When marcasite-type CoAs₂ (under uniaxial strain of -1% in the [100] direction) is calculated with PBE, the atomic volume is 15.7 Å3/atom. When unstrained CoAs2 (P21/c) is measured, the volume is 15.42 Å³/atom (diffraction). We ran PBE on MgZnO2 (R3m) (+0.8% biaxial strain in the (0001) plane) and found that its atomic volume is 12.4 Å3/atom. When ordered Sn₀.₁₂₅Si₀.₈₇₅ (Amm2) is calculated with GFN1-xTB (tight binding), the atomic volume is 23.0 Å3/atom. When C2 Cs1 Lu1 O6 (C2/c) (under 5 GPa pressure) is calculated with PBE+D3(BJ), the atomic volume is 13.1 Å3/atom. We ran PET-OMat-S+D3(BJ) (machine-learned potential) on Ba2SrTi3O9 (P4mm) and found that its atomic volume is 12.7 Å3/atom. When Co1 Cu2 Ni3 Sn2 (Pm) ((010) plane strained biaxially by +2.4%) is calculated with PBEsol, the atomic volume is 13.1 Å3/atom. We ran LDA on S2 W1 (P4₂/mnm) and found that its atomic volume is 17.8 Å3/atom. In the lab, S2 W1 (R3m) shows a volume of 17.74 Å³/atom (diffraction). We ran PBEsol on Fe3 Ga1 N1 (Pm3̄m) and found that its atomic volume is 10.0 Å3/atom. We ran MACE-MPA-0 (machine-learned potential) on Hf1 La1 Na1 O6 Zr1 (I4̄) and found that its atomic volume is 13.7 Å3/atom. We ran PBE on alpha-MnAs (P63/mmc) and found that its atomic volume is 16.1 Å3/atom. Experimentally, MnAs (Pnma) has a volume of 16.73 Å³/atom (diffraction). We ran GFN1-xTB (tight binding) on wurtzite BeTe (P63mc) (-3.6% biaxial strain in the (0001) plane) and found that its atomic volume is 20.2 Å3/atom. When Mo1 Se8 Ta1 W2 (Pmm2) ((010) plane strained biaxially by -1%) is calculated with GFN1-xTB (tight binding), the atomic volume is 18.5 Å3/atom. When La1 O8 Si2 Ta1 (I4̄m2) (under 5 GPa pressure) is calculated with r2SCAN, the atomic volume is 11.5 Å3/atom. When P-AuBr (under uniaxial strain of -3% in the [100] direction) is calculated with vdW-DF-cx, the atomic volume is 27.5 Å3/atom. Measurements on unstrained AuBr (P42/ncm) find a volume of 28.02 Å³/atom (diffraction). We ran SevenNet-l3i5 (machine-learned potential) on O4 Sc1 Ta1 (I4̄m2) and found that its atomic volume is 13.5 Å3/atom. We ran PBEsol on Te (Pm3̄m) (under 1 GPa pressure) and found that its atomic volume is 30.6 Å3/atom. Experimentally, Te (P3121) at ambient pressure has a volume of 34.00 Å³/atom (diffraction). When S10 Ta3 V1 (P4mm) (under 2 GPa pressure) is calculated with PBE, the atomic volume is 32.0 Å3/atom. We ran PBE on TaNb2CO2 (Cm) (+1% uniaxial strain along [010]) and found that its atomic volume is 11.4 Å3/atom. When Ge1 Zr1 (Fm3̄m) is calculated with r2SCAN, the atomic volume is 20.5 Å3/atom. We ran PBEsol on ordered Cd₀.₅Hg₀.₅Se₀.₅Te₀.₅ (P3m1) and found that its atomic volume is 31.6 Å3/atom. When Co3 Fe1 Mn1 Ni3 (P4̄m2) ((001) plane strained biaxially by +3.6%) is calculated with MEAM (force field), the atomic volume is 11.6 Å3/atom. When Ge1 N4 Si2 Zn1 (I4̄) is calculated with PBEsol, the atomic volume is 11.2 Å3/atom. We ran PET-OMat-S (machine-learned potential) on Li2 Nb1 O6 Sb1 (R3̄) (under uniaxial strain of +2% in the [112̄0] direction) and found that its atomic volume is 11.0 Å3/atom. We ran PBEsol on Ca1 P6 (Pm3̄m) and found that its atomic volume is 25.8 Å3/atom.